First-principles data

evGW0@PBEsol predicts that BaCa₃BiTe₂Br [Immm, orthorhombic] has a calculated band gap of 1.50 eV.
HISS predicts that CsKSe [R-3m, rhombohedral] has a calculated band gap of 3.08 eV.
HSE06 predicts that SrLiO₂ [P4/mmm, tetragonal] has a calculated band gap of 0.00 eV.
HSE06 predicts that ordered La₂Se₀.₇₅S₂.₂₅ [Pm, monoclinic] has a calculated band gap of 1.55 eV.
HISS gives FeC₂N₂S₂ [C2/m, monoclinic] (remark: not the ground state) a calculated band gap of 3.64 eV. When it is measured, the band gap is 3.2 eV (powder, diffuse reflectance).
B1WC predicts that CdHg₂Zn₂S₅ [R3m, rhombohedral] has a calculated band gap of 1.20 eV.
LDA predicts that Nb₃CoIr₂Al₆ [Cmmm, orthorhombic] has a calculated band gap of 0.00 eV.
DD-r2SCANH gives NaAuHPS₄ [P1, triclinic] a calculated band gap of 4.57 eV.
optB86b-vdW predicts that AgCu₅Sn₂ [Amm2, orthorhombic] has a calculated band gap of 0.00 eV.
r2SCAN predicts that Cs2TeS2 [Cmc21] has a calculated band gap of 1.52 eV.
LDA gives NaBrF₂ [P6₃/mmc, hexagonal] (at 8 GPa) a calculated band gap of 0.76 eV.
PBEsol predicts that Sc₂MgS₄ [R3m, rhombohedral] has a calculated band gap of 0.80 eV. As measured, Sc2MgS4 (Fd-3m) has a band gap of 3.0 eV (powder, 300 K, optical).
DD-RSH-CAM+SOC predicts that Zn2SnSiAs4 [I-4] has a calculated band gap of 1.31 eV.
LDA predicts that zirconium germanate (ZrGeO₄) [I4₁/amd, tetragonal] ((001)-plane biaxial strain: +0.5%) has a calculated band gap of 4.31 eV.
evGW0@r2SCAN gives CaAg₂SnSe₄ [I-4, tetragonal] a calculated band gap of 1.63 eV.
HSE06+D3 predicts that ordered SiSe₁.₅S₀.₅ [P2₁, monoclinic] has a calculated band gap of 3.48 eV.
PBEsol0+SOC gives Sr2Cu2SSeF2 [P4mm] a calculated band gap of 3.23 eV.
HSE06 predicts that MgTiAuZn [F-43m, cubic] (using the MgZrAuZn cell parameters) has a calculated band gap of 0.00 eV.
HSE06 gives Zr₄GaC₂S [P-6m2, hexagonal] a calculated band gap of 0.00 eV.
MS2 gives Cd₃Se₂Te [Imm2, orthorhombic] a calculated band gap of 0.74 eV.
r2SCAN0 gives AlIn2N3 [Imm2] a calculated band gap of 2.53 eV.
LDA gives CuSnGe₂O₆ [R3, rhombohedral] a calculated band gap of 0.00 eV.
HSE06 gives NaBTiO₄ [I-4, tetragonal] a calculated band gap of 5.85 eV.
HSE06 gives Rb₂Ga₂SiGe [Amm2, orthorhombic] a calculated band gap of 0.52 eV.